Simulation summary

crystal  space group  system  method  remark  result  expt.
L12 SnNi3  Pm-3m  (001) in-plane biaxial strain of -1.5%  OFR2  -  DOS within ~0.2 eV of EF 0.655 states/eV per atom; avg. Fermi velocity vF 1.541 10⁵ m/s; strain energy per atom 4.930 meV/atom; ⟨σ∥⟩ (tension positive) -4.528 GPa  -
kesterite ZnCu2GeTe4  -  -  vdW-DF3-opt2  without LO-TO splitting  maximum zone-center phonon frequency (no LO-TO splitting) 209 cm^-1  -
In3CuP2S2  P-4m2  -  hybrid DFT (HSE06)  -  heat of formation -0.48 eV per atom  -
VSeTe  C2/m  -  PET-OMat-S (machine-learned potential)  doubtful: it relaxed to a cell whose proportions differ from the given one's by over 8%  lowest zone-centre optic mode frequency (negative when imaginary) 73.58 cm^-1  -
GeSi5C2  Amm2  -  DFT (r2SCAN)  -  lattice constant a 3.442 Å; b-axis lattice constant 6.980 Å; lattice parameter c 10.07 Å; ρ_calc 3.255 g cm⁻³; average distance from each atom to its closest neighbor 2.075 Å; minimum first-shell distance around Si 1.990 Å  -
CdPt5As  P4/mmm  -  DFT (LDA)  -  DOS within ~0.2 eV of EF 0.446 states/eV per atom  -
Cu2Pd3  R-3m  at p = 8 GPa  hybrid DFT (HSE06)  -  lowest zone-centre optic mode frequency (negative when imaginary) 62.69 cm^-1  -
AgPd3Hf2  P4mm  -  DFT-PBEsol  -  bulk elastic modulus 169 GPa  -
Cu3Ti2Hf  P-3m1  -  MS-B86bl  -  DOS within ~0.2 eV of EF 0.642 states/eV per atom; spin polarisation near the Fermi level 8.82 %; maximum atom-resolved spin moment 0.844 Bohr magnetons  -
R-Nb2O5  C2/m  -  hybrid DFT (HSE06)  -  V/N 13.9 A^3/atom  volume = 14.64 Å³/atom (diffraction)
SrH2Se2  C2/m  -  HSE06+D3(BJ)  -  maximum zone-centre vibrational frequency of the computational cell 2438 cm^-1  -
1T-TiTe2  P-3m1  -  PBEsol+DMFT  -  largest lasting magnetic moment of any d shell in the paramagnetic regime 0.127 Bohr magnetons; max. instantaneous d moment 1.545 Bohr magnetons; quasiparticle mass enhancement factor m*/mb 1.149  -
Ca3AsFBr2  P4/mmm  -  MS2  -  electron effective mass 0.43 m_0  -
Mo5Ta  Cmmm  -  EAM (force field)  -  lowest zone-centre optic mode frequency (negative when imaginary) 143.0 cm^-1  -
NiFe4Cr  F-43m  -  r²SCAN+rVV10  -  net magnetic moment μ 2.54 Bohr magnetons per atom  -
Sc4S7O  Cm  -  DFT-PBEsol  -  heat of formation -1.72 eV per atom  -
PbSrF6  R-3  -  DFT (r2SCAN)  doubtful: two programs disagree under PBEsol  lattice constant a 6.021 Å; lattice parameter c 15.64 Å  -
Ag4CaP2  R-3m  -  DFT (r2SCAN)  -  DOS within ~0.2 eV of EF 0.078 states/eV per atom  -
AlNiAs  F-43m  -  HISS  -  V/N 14.4 A^3/atom  -
cubic antiperovskite AuCa3N  -  -  DFT-PBEsol  -  DOS within ~0.2 eV of EF 0.510 states/eV per atom  -
NaClF6  R-3  -  DFT (LDA)  doubtful: it relaxed to a cell whose proportions differ from the given one's by over 8%  elastic stiffness c33 84.48 GPa; elastic stiffness c44 18.01 GPa; VRH Poisson's ratio 0.334; vL (polycrystal) 4.261 km s⁻¹; transverse acoustic velocity vT in polycrystalline form 2.128 km s⁻¹; Debye temperature ΘD from the average sound velocity 317.9 K  -
SiH3Br  Cmc2_1  -  MACE-MPA-0+D3(BJ) (machine-learned potential)  -  lowest zone-centre optic mode frequency (negative when imaginary) 58.66 cm^-1  -
B3PAsSb  P3m1  +0.8% uniaxial deformation along [0001]  sX-LDA  -  computed band gap Eg 0.72 eV  -
V2RuTiN4  P3m1  -  PET-OMat-S (machine-learned potential)  -  elastic stiffness c44 41.15 GPa; VRH Poisson's ratio 0.406; vL (polycrystal) 7.120 km s⁻¹; transverse acoustic velocity vT in polycrystalline form 2.830 km s⁻¹; Debye temperature ΘD from the average sound velocity 432.6 K  -